Calculated properties

In the lab, GaFe (R-3m) shows a volume of 13.33 Å³/atom (diffraction). With DFT (LDA), we obtain for GaFe [Pm-3m] an atomic volume of 11 Å³ per atom.
Calculations on WVC2 [Pmm2] with DFT-r2SCAN yield an atomic volume of 10 Å³ per atom.
Calculations on ordered ZnSn0.5Ge0.5O3 [C2/m] ([001] axis strained uniaxially by +1%) with PET-MAD-S 1.6 (machine-learned potential) yield an atomic volume of 11 Å³ per atom.
With GFN1-xTB (tight binding), we obtain for ordered PbSe0.5Te0.5 [C2/m] (atomic ordering with C2/m symmetry) an atomic volume of 28 Å³ per atom.